Computed values

[GGA-PBEsol] Ir5CoAl4 (P4/mmm, #123), +1% biaxial strain in the (001) plane: unit-cell parameter a = 3.001 Å, c-axis length = 14.82 Å, ρ = 14.04 g/cm³, mean nearest-neighbour distance = 2.570 Å, shortest center-to-vertex distance in the Al coordination polyhedron = 2.551 Å, distance from aluminum to the furthest atom in its first coordination sphere = 3.015 Å
[r²SCAN] Nb2SeS (Cm, #8), -2% biaxial strain in the (001) plane: unit-cell parameter a = 6.592 Å, length of lattice vector b = 6.671 Å, c-axis length = 12.37 Å, ρ = 7.519 g/cm³, mean nearest-neighbour distance = 2.525 Å, shortest center-to-vertex distance in the Se coordination polyhedron = 2.534 Å
[r²SCAN] Ta4Pd (Fmmm, #69): unit-cell parameter a = 3.416 Å, length of lattice vector b = 4.549 Å, c-axis length = 22.37 Å, ρ = 15.86 g/cm³, mean nearest-neighbour distance = 2.783 Å
[r²SCAN] In2GaS (Cmcm), -1% biaxial strain in the (010) plane: unit-cell parameter a = 4.103 Å, length of lattice vector b = 21.59 Å, c-axis length = 4.000 Å, ρ = 6.215 g/cm³, mean nearest-neighbour distance = 2.755 Å, shortest center-to-vertex distance in the S coordination polyhedron = 2.664 Å
[r²SCAN] HfNb2Pd15Si3 (Cmmm), -1.6% uniaxial strain along [010]: unit-cell parameter a = 5.610 Å, length of lattice vector b = 16.54 Å, c-axis length = 6.915 Å, ρ = 10.58 g/cm³, mean nearest-neighbour distance = 2.531 Å, shortest center-to-vertex distance in the Si coordination polyhedron = 2.442 Å
[r²SCAN] Ga4BN2P3 (R3m): unit-cell parameter a = 3.531 Å, c-axis length = 43.09 Å, ρ = 4.396 g/cm³, mean nearest-neighbour distance = 2.046 Å
[r²SCAN] Ta3Rh5 (Cmmm), +2.4% biaxial strain in the (010) plane: unit-cell parameter a = 7.757 Å, length of lattice vector b = 7.909 Å, c-axis length = 4.059 Å, ρ = 14.10 g/cm³, mean nearest-neighbour distance = 2.704 Å, shortest center-to-vertex distance in the Ta coordination polyhedron = 2.660 Å
[r²SCAN] Ti8C2N3 (C2/m, #12), +0.75% biaxial strain in the (001) plane: unit-cell parameter a = 10.57 Å, length of lattice vector b = 6.095 Å, c-axis length = 5.165 Å, ρ = 4.774 g/cm³, mean nearest-neighbour distance = 2.093 Å, shortest center-to-vertex distance in the N coordination polyhedron = 2.083 Å
[r²SCAN] La4IrO7 (C2/m, #12), -3% uniaxial strain along [010]: unit-cell parameter a = 13.74 Å, length of lattice vector b = 3.829 Å, c-axis length = 9.609 Å, ρ = 7.745 g/cm³, mean nearest-neighbour distance = 2.211 Å, shortest center-to-vertex distance in the O coordination polyhedron = 1.915 Å
[HSE06+D3] C9H8BrNO2 (P-1, #2): unit-cell parameter a = 6.828 Å, length of lattice vector b = 7.257 Å, c-axis length = 9.705 Å, ρ = 1.802 g/cm³, mean nearest-neighbour distance = 1.184 Å, shortest center-to-vertex distance in the H coordination polyhedron = 1.078 Å; vs measured: a = 6.979, b = 7.412, c = 9.766 Å (single crystal, 296 K, single-crystal X-ray diffraction, on the paper's own axes)
[r²SCAN] In (I4/mmm, #139), +1% uniaxial strain along [001]: unit-cell parameter a = 3.231 Å, c-axis length = 5.062 Å, ρ = 7.214 g/cm³, mean nearest-neighbour distance = 3.231 Å, shortest center-to-vertex distance in the In coordination polyhedron = 3.231 Å, distance from indium to the furthest atom in its first coordination sphere = 3.410 Å; vs measured: unstrained In (face-centred tetragonal, I4/mmm): density 7.3 g/cm³ (293.2 K); unstrained In (tetragonal, I4/mmm): a = 4.598 Å (298 K, face-centred cell)
[GGA-PBEsol] Ag7Cu (Cmmm): unit-cell parameter a = 7.802 Å, length of lattice vector b = 11.46 Å, c-axis length = 2.870 Å, ρ = 10.60 g/cm³, mean nearest-neighbour distance = 2.752 Å
[r2SCAN+D3(BJ)] C8H10N2O3 (Cc, #9): unit-cell parameter a = 13.77 Å, c-axis length = 8.032 Å, ρ = 1.426 g/cm³, mean nearest-neighbour distance = 1.136 Å, β angle of the conventional unit cell = 116.7 deg, shortest center-to-vertex distance in the N coordination polyhedron = 1.028 Å; vs measured: a = 14.15, b = 9.285, c = 8.108 Å (single crystal, 223 K, single-crystal X-ray diffraction, on the paper's own axes)
[r2SCAN+rVV10] Tl4SSe (C2/m, #12), -2.4% biaxial strain in the (010) plane: unit-cell parameter a = 13.33 Å, length of lattice vector b = 4.400 Å, c-axis length = 7.293 Å, ρ = 8.609 g/cm³, mean nearest-neighbour distance = 2.909 Å, shortest center-to-vertex distance in the S coordination polyhedron = 2.856 Å
[GGA-PBEsol] ZnSnO3 (R32): unit-cell parameter a = 5.278 Å, c-axis length = 14.22 Å, ρ = 6.740 g/cm³, mean nearest-neighbour distance = 2.033 Å
[r2SCAN+rVV10] C6H14F2N2O10Sn2 (P-1): unit-cell parameter a = 5.919 Å, length of lattice vector b = 7.511 Å, c-axis length = 8.039 Å, ρ = 2.711 g/cm³, mean nearest-neighbour distance = 1.201 Å, shortest center-to-vertex distance in the O coordination polyhedron = 0.967 Å; vs measured: a = 6.045, b = 7.704, c = 8.025 Å (crystal structure determination, on the paper's own axes)
[r2SCAN+D3(BJ)] Ti2S3Te (P3m1, #156), at 6 GPa: unit-cell parameter a = 3.394 Å, c-axis length = 11.27 Å, ρ = 4.720 g/cm³, mean nearest-neighbour distance = 2.440 Å, shortest center-to-vertex distance in the S coordination polyhedron = 2.348 Å, distance from sulfur to the furthest atom in its first coordination sphere = 2.406 Å
[HSE] ZnAl4As4S (R3m, #160): unit-cell parameter a = 3.994 Å, c-axis length = 48.67 Å, ρ = 3.742 g/cm³, mean nearest-neighbour distance = 2.408 Å
[r²SCAN] La2HfRh4Ge3 (P-4m2): unit-cell parameter a = 4.203 Å, c-axis length = 10.86 Å, ρ = 9.398 g/cm³, mean nearest-neighbour distance = 2.670 Å, shortest center-to-vertex distance in the Hf coordination polyhedron = 2.626 Å, distance from hafnium to the furthest atom in its first coordination sphere = 2.626 Å
[r2SCAN+rVV10] Mn2Cl2BrI (R3m, #160): unit-cell parameter a = 3.849 Å, c-axis length = 36.80 Å, ρ = 4.089 g/cm³, mean nearest-neighbour distance = 2.639 Å, shortest center-to-vertex distance in the I coordination polyhedron = 2.850 Å, distance from iodine to the furthest atom in its first coordination sphere = 2.850 Å
[r²SCAN] BiTeSe3 (P21/m, #11), at 2 GPa: unit-cell parameter a = 6.719 Å, length of lattice vector b = 4.335 Å, c-axis length = 10.40 Å, ρ = 6.373 g/cm³, mean nearest-neighbour distance = 2.722 Å, shortest center-to-vertex distance in the Se coordination polyhedron = 2.481 Å
[r²SCAN] In4NP2As (Pm, #6): unit-cell parameter a = 6.612 Å, length of lattice vector b = 4.029 Å, c-axis length = 7.038 Å, ρ = 5.405 g/cm³, mean nearest-neighbour distance = 2.379 Å, β angle of the conventional unit cell = 90.38 deg
[HSE] Cu2MnSiS3Se (Cm, #8), at 5 GPa: unit-cell parameter a = 7.596 Å, length of lattice vector b = 7.578 Å, c-axis length = 6.336 Å, ρ = 4.351 g/cm³, mean nearest-neighbour distance = 2.203 Å, shortest center-to-vertex distance in the Se coordination polyhedron = 2.243 Å
[r²SCAN] Cu2MnGeS4 (I-42m, #121): unit-cell parameter a = 5.389 Å, c-axis length = 10.46 Å, ρ = 4.188 g/cm³, mean nearest-neighbour distance = 2.280 Å, shortest center-to-vertex distance in the Cu coordination polyhedron = 2.291 Å, distance from copper to the furthest atom in its first coordination sphere = 2.291 Å; vs measured: Cu2MnGeS4 (orthorhombic, Pmn21): density 4.0999 g/cm³ (X-ray density)